DFT results

Task: estimate the isotropic Eliashberg theory in r2SCAN result for MoCrB4 (R3m).
Answer: superconducting temperature by isotropic Eliashberg theory in r2SCAN 0.1 K

Q: What does isotropic Eliashberg theory in r2SCAN give for orthorhombic Ni2RhIn3 (Cmmm, No. 65)?
A: The superconducting temperature by isotropic Eliashberg theory in r2SCAN is 0.0 K.

Task: estimate the isotropic Eliashberg theory in r2SCAN result for orthorhombic Ta2NbC3 (Immm, No. 71).
Answer: superconducting temperature by isotropic Eliashberg theory in r2SCAN 10.9 K

Q: What does isotropic Eliashberg theory in r2SCAN give for NbAl12 (Im-3)?
A: The superconducting temperature by isotropic Eliashberg theory in r2SCAN is 8.2 K.

Task: estimate the isotropic Eliashberg theory in r2SCAN result for tetragonal Cr5B3 (I4/mcm, No. 140).
Answer: superconducting temperature by isotropic Eliashberg theory in r2SCAN 4.3 K

Q: What does isotropic Eliashberg theory in r2SCAN give for trigonal bismuth (P-3m1, No. 164)?
A: The superconducting temperature by isotropic Eliashberg theory in r2SCAN is 0.0 K.
Experiment gives Bi (R-3m) a superconducting temperature of 0.00053 K (by magnetic susceptibility, on a single crystal).

Q: What does isotropic Eliashberg theory in r2SCAN give for monoclinic Hf5NbC6 (C2/m, No. 12)?
A: The superconducting temperature by isotropic Eliashberg theory in r2SCAN is 0.1 K.